First-principles data

DFT-r2SCAN predicts that HoTa2N4 (Cmcm) has a volumetric mass density of 11.94 g/cm^3, an energy above the lowest-energy combination of other phases of -90 meV/atom and a density of states at the Fermi energy of 0.15 per eV per atom.

DFT-r2SCAN gives Ti₂Si₂O₇ (No. 12) a maximum local magnetic moment of 0.69 Bohr magnetons, a magnetisation μ_0M of 0.00 T and an energy of the lowest non-ferromagnetic order relative to the ferromagnetic state of -2 meV per magnetic atom.

r2SCANh gives Ca₂NbO₄ (No. 55) a calculated lowest direct bandgap of 1.75 eV, a volumetric mass density of 4.47 g/cm^3 and an energy above the lowest-energy combination of other phases of 70 meV/atom.

In the lab, AlAsO4 (P3121) shows a formation enthalpy of -1431.1 kJ/mol (298.15 K). the RPA on formation and cohesion (on r2SCAN's orbitals) predicts that AlAsO₄ (No. 82) (remark: from grey As) has a RPA formation energy of -2.27 eV atom⁻¹.

DFT-r2SCAN gives SrCuZn₃ (No. 63) a bulk modulus B_0 of 59 GPa.

vdW-DF-cx predicts that SiAs₄Te₇ (No. 164) has a mean atomic volume of 26.7 Å³ per atom.

DFT-r2SCAN predicts that Sm₃GaO₆ (No. 36) (remark: 4f moments left out) has a magnetic moment per atom of 0.00 Bohr magnetons per atom.

DFT-r2SCAN gives Ru₂MoGa (No. 225) a bulk modulus B_0 of 261 GPa.

DFT-r2SCAN gives the (111) facet of NbCuSi (No. 129) an E_surf of 1.95 J m⁻².

an optimally tuned hybrid (PBE-based) gives ZnAl₂GeN₄ (No. 31) a tuned short-range Hartree–Fock exchange fraction of 25.2 % and a Wannier spread Ω of the orbital used for tuning of 1.66 Å².

r2SCAN, of the electrons alone, at long wavelengths gives Y₂Hf₂O₇ pyrochlore an index of refraction (n) of 2.049 and a birefringence of 0.000.

DFT-HSE06 gives La3SnO6 (R-3) a calculated band gap of 3.34 eV.

G₀W₀@r2SCAN predicts that InSiTe₃ (No. 148) (start: r²SCAN, carriers: electrons) has a G0W0 electron effective mass along the lightest direction of 0.34 m₀, a m_e* (G0W0, heaviest direction) of 0.57 m₀, an assured electron density-of-states effective mass (G0W0) of 0.52 m₀, a G0W0 Fermi surface complexity factor for electrons of 6.4 and an assured G₀W₀ conduction-band complexity factor of 1.2.

DFT-r2SCAN gives Li₃FeSi₂O₇ (No. 4) a bulk modulus B_0 of 61 GPa.

r2SCAN+rVV10 gives chalcopyrite LiGaTe2 (I-42d) a volumetric mass density of 4.67 g/cm^3, an energy above the lowest-energy combination of other phases of -20 meV/atom and an atomisation energy per atom of 3.13 eV atom⁻¹.

Experiment gives Ba2B10O17 (P-1) a volume of 10.64 Å³/atom (296 K, diffraction). DFT-r2SCAN gives Ba₂B₁₀O₁₇ (No. 2) a mean atomic volume of 10.8 Å³ per atom.

DFT-r2SCAN gives NbFeSb (F-43m) a bulk modulus B_0 of 179 GPa.

DFT-r2SCAN predicts that PtAu₂ (No. 164) has a volumetric mass density of 19.56 g/cm^3, an energy above the lowest-energy combination of other phases of 12 meV/atom, an atomisation energy per atom of 4.16 eV atom⁻¹ and a density of states at the Fermi energy of 0.41 per eV per atom.

As measured, LiAlH4 (P21/c) has a formation enthalpy of -116.3 kJ/mol (298.15 K). DFT-r2SCAN gives alpha-LiAlH₄ a ΔE_f of -0.20 eV atom⁻¹.

r2SCAN+DMFT at 600 K with a fixed double counting, paramagnetic predicts that Co4H (P-3m1) (double counting: fixed, kelvin: 600) has an E_g (DMFT, paramagnetic) of 0.0 eV.

DFT-HSE06 predicts that NaY(PO₄)F (No. 12) has a calculated band gap of 7.52 eV.

r2SCANh gives Ga2Si2O7 (P21/c) a magnetic moment per atom of 0.00 Bohr magnetons per atom.

DFT-r2SCAN gives NiCd3 (P42/mnm) a ΔE_f of -0.03 eV atom⁻¹.

DFT-r2SCAN predicts that CaIrO₃ (No. 63) has a volumetric mass density of 8.24 g/cm^3, an energy above the lowest-energy combination of other phases of -2 meV/atom, an atomisation energy per atom of 5.43 eV atom⁻¹ and a density of states at the Fermi energy of 0.25 per eV per atom.